Computed values

GGA-PBEsol predicts that copper germanium sulfide [Imm2, no. 44] has a formation energy per atom of -0.4 eV per atom. As measured, Cu2GeS3 (Cc) has a formation enthalpy of -214 kJ/mol (by electromotive force measurements). GGA-PBEsol predicts that TmHg [Pm-3m] has an a-axis lattice constant of 3.667 Å, a mass density of 12.45 g/cm3, a mean nearest-neighbor separation of 3.176 Å and a shortest nearest-neighbor distance of 3.176 Å. When it is measured, a = 3.632 Å (CsCl type, 298 K). r²SCAN predicts that HfMoSi4 [P4/mmm] has an a-axis lattice constant of 3.221 Å, a unit cell dimension c of 8.436 Å, a mass density of 7.340 g/cm3, a mean nearest-neighbor separation of 2.628 Å and a shortest nearest-neighbor distance of 2.584 Å. PBEsol+U+SOC gives a (001) surface slab of Ba2Sr2Zn intermetallic (with a thickness of about 13 Å, orientation given in the ordered crystal's own axes) a N(E) within ~0.2 eV of E_F of 1.157 states/eV per atom. GGA-PBEsol predicts that C1 Ge3 Si1 [Cm, no. 8] has a N(E) within ~0.2 eV of E_F of 0.064 states/eV per atom. LDA gives an antimony-on-zinc substitution (site 3 of 7) in ordered Mg0.125Zn0.875S0.875Te0.125 [P1, no. 1] (1-in-14 replacement) (remark: doubtful: it includes the strain energy of another functional's geometry) a ΔE_sub of 2.7 eV. r²SCAN+D3(BJ)-ATM predicts that the (010) surface of Ca4AuAgN2 [Amm2] (8.8 Å film) has a work function of 3.0 eV. HSE03 predicts that Mo3N2 [R-3c] has a N(E) within ~0.2 eV of E_F of 0.484 states/eV per atom. MACE-MPA-0 (machine-learned potential) gives Zr3Nb3Au2 intermetallic [R32, no. 155] a formation energy per atom of -0.2 eV per atom. PBEsol+DMFT predicts that a (110) slab of barium copper manganese selenide BaCuMnSe3 [Cmcm, no. 63] (film thickness 3.8 Å) has a largest long-lived d-shell local moment in the paramagnetic state of 4.076 Bohr magnetons and a largest equal-time local magnetic moment of any d shell of 4.161 Bohr magnetons. r²SCAN+SOC predicts that TiMo2Ga2 intermetallic [P4/mbm, no. 127] (remark: doubtful: it includes the strain energy of another functional's geometry) has a formation energy per atom of -0.3 eV per atom. r²SCAN predicts that the lanthanum scandium thallium selenide LaScTl2Se4 [P2/m, no. 10] has an a-axis lattice constant of 7.274 Å, a cell length b of 4.189 Å and a unit cell dimension c of 8.058 Å. GGA-PBEsol predicts that a (110) surface slab of VIrCuGa intermetallic (thickness ≈ 10 Å) has a work function of 4.8 eV. HISS gives the (010) surface of K3Na2I5 [Immm] (13.7 Å film) an ionization potential of 6.7 eV. r²SCAN predicts that a (001) surface slab of FeRh2Al8 intermetallic (with a thickness of about 11 Å, orientation given in the ordered crystal's own axes) (remark: not the ground state) has a N(E) within ~0.2 eV of E_F of 0.260 states/eV per atom and a largest local spin magnetic moment μ_spin of 1.627 Bohr magnetons. HSE06 predicts that a (101) slab of Ca5Pd4Au intermetallic [P4/mmm, no. 123] (film thickness 13.7 Å) has a N(E) within ~0.2 eV of E_F of 0.377 states/eV per atom.